DFT results

[PBE+D3(BJ)] ordered In0.125Ga0.625Al0.25Se (P3m1), (0001) in-plane biaxial strain of +3%: V/N = 26.2 A^3/atom
[MACE-MPA-0 (machine-learned potential)] Pb3SeTe2 (C2/c): V/N = 33.7 A^3/atom
[PET-MAD-S 1.6+D3(BJ) (machine-learned potential)] ordered W0.5Mo0.5S0.75Te1.25 (Pm): V/N = 23.1 A^3/atom
[PBEsol] Ge2PbSi (P3m1), 1.5 GPa: V/N = 26.2 A^3/atom
[RPBE] Ba2LaNbO6 (C2/m): V/N = 17.0 A^3/atom [measured: volume 16.10 Å³/atom (diffraction)]
[PBEsol] ordered ZnS0.8Te0.2 (I-4m2): V/N = 20.8 A^3/atom
[PBE+D3(BJ)] Hf3NbS8 (P2/m), ε_[010] = +3%, uniaxial: V/N = 21.0 A^3/atom
[r2SCAN] Al5As6B (P3m1): V/N = 21.4 A^3/atom
[PBE] Fe2Ho3Si3 (Cmcm): V/N = 18.0 A^3/atom
[PBEsol] CuIn (R-3m): V/N = 17.3 A^3/atom
[PBEsol] L12 GeNi3: V/N = 10.9 A^3/atom
[PBE] TbNi4As2 (P42/mnm): V/N = 14.2 A^3/atom
[r2SCAN] NbMoO4 (C2/m), +1.2% biaxial strain in the (010) plane: V/N = 11.7 A^3/atom
[PET-OMat-S (machine-learned potential)] B2 MnV: V/N = 11.9 A^3/atom [measured: volume 12.19 Å³/atom (diffraction)]
[PBE] ordered Sc0.5In0.5N (R-3m), ε_[1-100] = +3%, uniaxial: V/N = 12.5 A^3/atom
[LDA] BaO6SnSrZr (F-43m), (001) in-plane biaxial strain of +1%: V/N = 13.7 A^3/atom
[rev-vdW-DF2] Si3C2Ge (P3m1), at 0.5 GPa: V/N = 13.9 A^3/atom
[SevenNet-l3i5 (machine-learned potential)] HfMo2N3 (P6_3/mmc): V/N = 11.0 A^3/atom
[PBEsol] OPTa (P2_1/c): V/N = 13.9 A^3/atom
[PBEsol] CaF2-type NiSi2, ε_[110] = -2%, uniaxial: V/N = 13.0 A^3/atom [measured: unstrained NiSi2 (Fm-3m): volume 13.17 Å³/atom (diffraction)]
[r2SCAN] HfNbSi2 (Immm): V/N = 16.6 A^3/atom
[PBEsol] TaNb2WRu2 (P4mm), +1.5% biaxial strain in the (110) plane: V/N = 16.1 A^3/atom
[PET-OMat-S (machine-learned potential)] Ge2OPSb (Cm): V/N = 23.7 A^3/atom
[PET-OMat-S (machine-learned potential)] AlAs3AuIn (Cm): V/N = 26.0 A^3/atom